Within r2SCAN, the (11-22) surface of YCo4B (space group P6/mmm) is found to have a surface energy of 2.10 J m⁻².
Within r2SCAN, kyawthuite (BiSbO4) (space group C2/c) is found to have a shear modulus of elasticity of 64 GPa and a Young's modulus E of 159 GPa.
Within r2SCAN, Pb3LaRhTi3O12 (space group R3) is found to have an enthalpy of formation of -2.49 eV atom⁻¹.
Within r2SCAN, the (10-11) Hf12N13 surface (space group R-3) is found to have a surface energy of 2.09 J m⁻².
The (311) surface of Lu2NiAl (space group Fm-3m) was studied in r2SCAN, where its electron work function equals 3.30 eV.
Within PBEsol, TlVMoO6 (space group P-1) is found to have a bulk elastic modulus of 41 GPa.
The (101) surface of MnFe5Al2 (space group P-4m2) was studied in r2SCAN, where its surface energy equals 2.00 J m⁻².
Within r2SCAN+rVV10, Sc4Ge3 (space group I-43d) is found to have a volume of 19.9 A^3/atom.
YZnAsO (space group P4/nmm) was studied in HSE06, where its calculated energy band gap equals 1.80 eV. When it is measured, the band gap is 1.9 eV (optical).
Within r2SCAN, the (10-1) surface of Ir6BeGa4Al (space group P21) is found to have an electron work function of 4.67 eV.
the (121) NaAlGeO4 surface (space group I-4) was studied in r2SCAN (remark: may be polar), where its surface energy equals 1.37 J m⁻².
YZn (space group Cmcm) was studied in r2SCAN, where its volume equals 23.4 A^3/atom. Measurements on YZn (Pm-3m) find a volume of 22.56 Å³/atom (diffraction).
Ga19Sn5IrO40 (space group Cm) was studied in r2SCANh, where its enthalpy of formation equals -1.99 eV atom⁻¹.
Within r2SCAN+rVV10, NaHf20Al5Te10 (space group P4/m) is found to have a net magnetic moment μ of 0.00 μB per atom.
Within r2SCAN+rVV10, LiP3 (space group Pmn2_1) is found to have a calculated direct gap Eg^dir of 1.40 eV.
Sr5Bi3 (space group P6_3/mcm) was studied in r2SCAN (remark: the magnetic order is undecided), where its largest atom-resolved magnetic moment equals 0.06 Bohr magnetons, its saturation magnetization equals 0.04 T and its unsigned degree of spin polarisation at EF equals 26 %.
Within r2SCAN+rVV10, Bi2O2(C4O4) (space group C2/m) is found to have a mass per unit volume of 5.74 g/cm^3, an energy relative to the most stable decomposition products of 274 meV/atom and a cohesive energy Ec of 5.32 eV atom⁻¹.
BaBe4SnO7 (space group P6_3mc) was studied in r2SCAN+rVV10, where its mass per unit volume equals 5.48 g/cm^3, its energy relative to the most stable decomposition products equals -8 meV/atom and its cohesive energy Ec equals 6.02 eV atom⁻¹.
Within r2SCAN, the (111) AgReO3 surface (space group Pn-3) (remark: perhaps lowered by a distortion) is found to have a surface energy of 0.64 J m⁻².
Within HSE06, B2AsP (space group I-42d) is found to have a calculated direct gap Eg^dir of 2.04 eV and a calculated band gap including spin-orbit coupling of 1.81 eV.
Sn2TeS (space group P2_1/m) was studied in HSE06, where its calculated direct gap Eg^dir equals 0.95 eV.
Zr4Co7Sn4 (space group P-43m) was studied in r2SCAN, where its bulk elastic modulus equals 150 GPa.
NiCoTe4 (space group P2/m) was studied in r2SCAN, where its shear modulus of elasticity equals 35 GPa and its Young's modulus E equals 88 GPa.
Zn16PbSn15As8P24 (space group P1) was studied in r2SCANh, where its net magnetic moment μ equals 0.00 μB per atom.